Simulation summary

| compound | symmetry | case | experiment | functional | result |
|---|---|---|---|---|---|
| příbramite (copper antimony diselenide) | - | +3% biaxial strain in the (001) plane, other dimensions held | - | r²SCAN | mean NN distance 2.481 angstrom; shortest Cu nearest-neighbour distance 2.436 angstrom; largest Cu–ligand distance in the first coordination shell 2.449 angstrom |
| TiLi2 | P6_3/mmc, no. 194 | - | - | SevenNet-0 (machine-learned potential) | formation enthalpy 0.29 eV per atom |
| ordered PtNiSi0.5Ge1.5 | Pm, no. 6 | - | - | r²SCAN | formation enthalpy -0.44 eV per atom |
| Ga3As2Sb | I-4m2, no. 119 | - | - | PET-MAD-S 1.6 (machine-learned potential) | formation enthalpy -0.35 eV per atom |
| sulvanite copper niobium sulfide | - | - | - | HSE | calculated electronic band gap 2.65 eV |
| ZrVCN | P4/mmm, no. 123 | - | - | PET-MAD-S 1.6 (machine-learned potential) | elastic stiffness constant C44 125.0 GPa; Poisson's ratio (Voigt–Reuss–Hill average) 0.259; polycrystalline longitudinal sound velocity 8.512 km/s; aggregate shear-wave velocity VS 4.857 km/s; Debye temperature from elastic constants 722.5 K |
| Ni3Pb2Se2 shandite | - | -1.5% biaxial strain in the (10-10) plane | unstrained Ni3Pb2Se2 (R-3m): volume = 18.59 Å³/atom (diffraction) | MACE-MPA-0 (machine-learned potential) | average volume per atom 19.1 Å3/atom |
| ordered CoGe0.25Si0.75 | R3, no. 146 | - | - | GFN1-xTB (tight binding) | average volume per atom 11.6 Å3/atom |